DFT results

Bi3Sb5 (Cm) was studied in PBE, where its unit-cell parameter a equals 9.478 Å, its b-axis length equals 8.881 Å, its lattice constant c equals 6.474 Å, its crystal density equals 7.556 g cm⁻³, its mean nearest-neighbour (NN) spacing equals 2.972 Å and its angle between the a and c axes of the conventional cell equals 94.67 °. LiAlSn2O6 (R3) (+1.2% (0001) biaxial strain) was studied in PBEsol, where its unit-cell parameter a equals 5.257 Å, its lattice constant c equals 13.51 Å, its crystal density equals 5.658 g cm⁻³, its mean nearest-neighbour (NN) spacing equals 1.979 Å, its minimum distance from Li to its nearest neighbors equals 2.054 Å and its maximum first-shell Li–neighbour separation r_max equals 2.054 Å. Within LDA, rocksalt zirconium monoarsenide is found to have a unit-cell parameter a of 5.362 Å, a crystal density of 7.160 g cm⁻³ and a mean nearest-neighbour (NN) spacing of 2.681 Å. Measurements on it find a = 5.434 Å (B1). Within PBE+U, NiTi2O5 (Cmcm) is found to have a unit-cell parameter a of 3.802 Å, a b-axis length of 9.696 Å and a lattice constant c of 10.07 Å. Within PBE, Mn2PCl (R-3m) (P = 6 GPa) is found to have a unit-cell parameter a of 3.595 Å, a lattice constant c of 17.44 Å, a crystal density of 4.499 g cm⁻³, a mean nearest-neighbour (NN) spacing of 2.442 Å, a minimum distance from P to its nearest neighbors of 2.328 Å and a maximum first-shell P–neighbour separation r_max of 2.329 Å. Within PBE, Si2CSn (Pmm2) (at 6 GPa) is found to have a unit-cell parameter a of 3.181 Å, a b-axis length of 3.901 Å, a lattice constant c of 5.403 Å, a crystal density of 4.628 g cm⁻³, a mean nearest-neighbour (NN) spacing of 2.079 Å and a minimum distance from C to its nearest neighbors of 1.888 Å. LaAgTi2O6 (P4/mmm) was studied in PBE, where its unit-cell parameter a equals 3.892 Å, its lattice constant c equals 7.904 Å, its crystal density equals 6.082 g cm⁻³, its mean nearest-neighbour (NN) spacing equals 2.102 Å, its minimum distance from Ag to its nearest neighbors equals 2.752 Å and its maximum first-shell Ag–neighbour separation r_max equals 2.892 Å. Within PBEsol, double perovskite barium nickel tungstate is found to have a unit-cell parameter a of 8.009 Å, a crystal density of 7.928 g cm⁻³ and a mean nearest-neighbour (NN) spacing of 2.127 Å. Experimentally, it has a = 8.067 Å (powder XRD). ordered Ga0.4Al0.6P0.2Sb0.8 (R3m) (+2% (0001) biaxial strain) was studied in r2SCAN, where its unit-cell parameter a equals 4.344 Å, its lattice constant c equals 51.72 Å, its crystal density equals 4.352 g cm⁻³, its mean nearest-neighbour (NN) spacing equals 2.594 Å, its minimum distance from Ga to its nearest neighbors equals 2.651 Å and its maximum first-shell Ga–neighbour separation r_max equals 2.661 Å. Within PBEsol, YScInN3 (Imm2) (-2.4% biaxial strain in the (001) plane) is found to have a unit-cell parameter a of 3.225 Å, a b-axis length of 4.573 Å, a lattice constant c of 9.964 Å, a crystal density of 6.569 g cm⁻³, a mean nearest-neighbour (NN) spacing of 2.260 Å and a minimum distance from Y to its nearest neighbors of 2.292 Å. ZrAgTeSe (R3m) (at 2 GPa) was studied in PBEsol, where its unit-cell parameter a equals 3.738 Å, its lattice constant c equals 22.03 Å, its crystal density equals 7.581 g cm⁻³, its mean nearest-neighbour (NN) spacing equals 2.778 Å, its minimum distance from Te to its nearest neighbors equals 2.888 Å and its maximum first-shell Te–neighbour separation r_max equals 2.940 Å. Within r2SCAN, TiNbC2 (R-3m) is found to have a unit-cell parameter a of 3.121 Å, a lattice constant c of 15.25 Å, a crystal density of 6.380 g cm⁻³ and a mean nearest-neighbour (NN) spacing of 2.198 Å. Within PBE, AlSc3O6 (R3) (-3% uniaxial strain parallel to [0001]) is found to have a unit-cell parameter a of 5.268 Å, a lattice constant c of 13.55 Å, a crystal density of 3.944 g cm⁻³, a mean nearest-neighbour (NN) spacing of 1.983 Å, a minimum distance from Sc to its nearest neighbors of 2.041 Å and a maximum first-shell Sc–neighbour separation r_max of 2.212 Å. ordered Sc0.4In0.2Al0.4N (C2/m) (-0.5% (010) biaxial strain) was studied in PBEsol, where its unit-cell parameter a equals 10.06 Å, its b-axis length equals 3.108 Å, its lattice constant c equals 7.567 Å, its crystal density equals 5.300 g cm⁻³, its mean nearest-neighbour (NN) spacing equals 2.091 Å and its minimum distance from Sc to its nearest neighbors equals 2.116 Å. ScNbAs2 (P-6m2) (P = 7.5 GPa) was studied in PBEsol, where its unit-cell parameter a equals 3.576 Å, its lattice constant c equals 12.69 Å, its crystal density equals 6.800 g cm⁻³, its mean nearest-neighbour (NN) spacing equals 2.581 Å, its minimum distance from Sc to its nearest neighbors equals 2.582 Å and its maximum first-shell Sc–neighbour separation r_max equals 2.652 Å. GaTaO4 (gallium tantalate) (Cmc2_1) (-2% (010) biaxial strain) was studied in PBE, where its unit-cell parameter a equals 3.653 Å, its b-axis length equals 16.46 Å, its lattice constant c equals 5.068 Å, its crystal density equals 6.857 g cm⁻³, its mean nearest-neighbour (NN) spacing equals 1.901 Å and its minimum distance from Ga to its nearest neighbors equals 1.907 Å. Within rev-vdW-DF2, ordered W0.5Mo0.5Te2 (C2/m) (-1.6% uniaxial strain parallel to [001]) is found to have a unit-cell parameter a of 28.88 Å, a b-axis length of 3.548 Å, a lattice constant c of 6.027 Å, a crystal density of 8.689 g cm⁻³, a mean nearest-neighbour (NN) spacing of 2.722 Å and a minimum distance from Mo to its nearest neighbors of 2.722 Å. Within PBEsol, ScGaAl2N4 (P-42m) (-1.6% biaxial strain in the (001) plane) is found to have a unit-cell parameter a of 4.439 Å, a lattice constant c of 4.650 Å, a crystal density of 4.072 g cm⁻³, a mean nearest-neighbour (NN) spacing of 1.929 Å, a minimum distance from N to its nearest neighbors of 1.903 Å and a maximum first-shell N–neighbour separation r_max of 2.045 Å. ScIn4GaN6 (C2/m) was studied in PBEsol, where its unit-cell parameter a equals 16.71 Å, its b-axis length equals 3.221 Å, its lattice constant c equals 5.599 Å, its crystal density equals 7.682 g cm⁻³, its mean nearest-neighbour (NN) spacing equals 2.241 Å and its angle between the a and c axes of the conventional cell equals 109.3 °. Within PBEsol, Lu2Si2O7 (C2/m) (+2% biaxial strain in the (010) plane) is found to have a unit-cell parameter a of 6.880 Å, a b-axis length of 8.653 Å, a lattice constant c of 4.835 Å, a crystal density of 6.111 g cm⁻³, a mean nearest-neighbour (NN) spacing of 1.745 Å and a minimum distance from Si to its nearest neighbors of 1.641 Å. Experimentally, Lu2Si2O7 (C2/m) has a = 6.762, b = 8.835, c = 4.711 Å (293 K, X-ray diffraction, on the paper's own axes). Experimentally, unstrained Lu2Si2O7 (thortveitite type, monoclinic, C2/m) has a density of 6.23 g/cm³. Within rev-vdW-DF2, SnGeBi2Te5 (R3m) is found to have a unit-cell parameter a of 4.352 Å, a lattice constant c of 54.43 Å, a crystal density of 6.960 g cm⁻³, a mean nearest-neighbour (NN) spacing of 3.030 Å, a minimum distance from Ge to its nearest neighbors of 2.879 Å and a maximum first-shell Ge–neighbour separation r_max of 3.252 Å. CdZrO2Br2 (P4mm) (P = 4 GPa) was studied in PBE+D3(BJ), where its unit-cell parameter a equals 3.654 Å, its lattice constant c equals 7.833 Å, its crystal density equals 6.280 g cm⁻³, its mean nearest-neighbour (NN) spacing equals 2.413 Å, its minimum distance from Zr to its nearest neighbors equals 2.037 Å and its maximum first-shell Zr–neighbour separation r_max equals 2.037 Å. Within PBEsol, Ti2NbMoAl12 (Pmmm) is found to have a unit-cell parameter a of 3.803 Å, a b-axis length of 7.602 Å, a lattice constant c of 8.514 Å, a crystal density of 4.105 g cm⁻³, a mean nearest-neighbour (NN) spacing of 2.684 Å and a minimum distance from Ti to its nearest neighbors of 2.682 Å. Within r2SCAN, GaAl2BAs4 (Cm) (+2.4% uniaxial strain along [100]) is found to have a unit-cell parameter a of 14.64 Å, a b-axis length of 3.827 Å, a lattice constant c of 6.717 Å, a crystal density of 4.347 g cm⁻³, a mean nearest-neighbour (NN) spacing of 2.293 Å and a minimum distance from As to its nearest neighbors of 2.172 Å. Within PBE+U, Cs3Mn2O4 (Fddd) is found to have a unit-cell parameter a of 6.538 Å, a b-axis length of 12.34 Å and a lattice constant c of 18.51 Å. Within PBE, ZrNbN2 (P-6m2) (-1.5% biaxial strain in the (0001) plane) is found to have a unit-cell parameter a of 3.024 Å, a lattice constant c of 5.613 Å, a crystal density of 7.924 g cm⁻³, a mean nearest-neighbour (NN) spacing of 2.221 Å, a minimum distance from Nb to its nearest neighbors of 2.202 Å and a maximum first-shell Nb–neighbour separation r_max of 2.202 Å. Within PBEsol, WMoGe2Si2 (Cm) (-2% biaxial strain in the (001) plane) is found to have a unit-cell parameter a of 7.846 Å, a b-axis length of 4.509 Å, a lattice constant c of 9.269 Å, a crystal density of 9.746 g cm⁻³, a mean nearest-neighbour (NN) spacing of 2.584 Å and a minimum distance from W to its nearest neighbors of 2.588 Å. Pb2BiTaO6 (Pmm2) (P = 1.5 GPa) was studied in PBE, where its unit-cell parameter a equals 3.945 Å, its b-axis length equals 7.993 Å, its lattice constant c equals 5.444 Å, its crystal density equals 8.710 g cm⁻³ and its mean nearest-neighbour (NN) spacing equals 2.096 Å. Within LDA, ordered Sc0.5In0.5N (P3m1) is found to have a unit-cell parameter a of 3.511 Å, a lattice constant c of 5.398 Å, a crystal density of 5.412 g cm⁻³ and a mean nearest-neighbour (NN) spacing of 2.094 Å. VOs3B4 (Cmcm) was studied in PBE, where its unit-cell parameter a equals 2.868 Å, its b-axis length equals 11.71 Å and its lattice constant c equals 9.910 Å. Within PBEsol, BaVS3 (barium vanadium sulfide) (P6_3/mmc) is found to have a unit-cell parameter a of 6.584 Å, a lattice constant c of 5.571 Å, a crystal density of 4.516 g cm⁻³ and a mean nearest-neighbour (NN) spacing of 2.539 Å. In the lab, it shows a = 6.72, c = 5.61 Å (hexagonal, 298 K) and a density of 4.28 g/cm³ (hexagonal, X-ray diffraction). Na5AgF6 (P2/m) (+2.4% uniaxial strain parallel to [100]) was studied in PBE, where its unit-cell parameter a equals 5.977 Å, its b-axis length equals 3.324 Å, its lattice constant c equals 8.236 Å, its crystal density equals 3.418 g cm⁻³, its mean nearest-neighbour (NN) spacing equals 2.354 Å and its minimum distance from Ag to its nearest neighbors equals 2.465 Å.